- RuBi2 (space group Pnnm), (110) facet, slab: large: RPBE adsorption energy of H by RPBE -0.11 eV, adsorption energy of S by RPBE -0.74 eV, adsorption energy of H less that of S by RPBE 0.63 eV
- Cu3Au-type Pt3In: r2SCAN volume 16.2 Å³/atom; vs observed: volume 15.86 Å³/atom (diffraction)
- LiTiPt2 (space group Fm-3m), (110) facet: PBEsol surface energy 1.52 J/m2
- Sc4AlN3 (space group P63/mmc), (10-11) facet: r2SCAN surface energy 1.63 J/m2
- RbVN2 (space group Pbca): r2SCAN+rVV10 shear modulus 40 GPa, Young's modulus 99 GPa
- Hf2Re (space group Cmcm): r2SCAN density 15.72 g/cm³, energy above competing phases -2 meV/atom, cohesive energy 7.02 eV/atom, states at Fermi level 0.63 per eV per atom
- Ag2S (space group Cmcm): HSEsol calculated least direct gap 2.00 eV, calculated band gap with spin-orbit coupling 1.98 eV, density 6.73 g/cm³; vs observed: Ag2S (P21/c): band gap 1.1 eV (approximate value), band gap 1.14 eV; Ag2S (acanthite (Ag2S III, monoclinic), P21/c): density 7.248 g/cm³ (298 K, X-ray diffraction)
- LaDyO3 (space group Pnma), (100) facet: r2SCAN surface energy 1.10 J/m2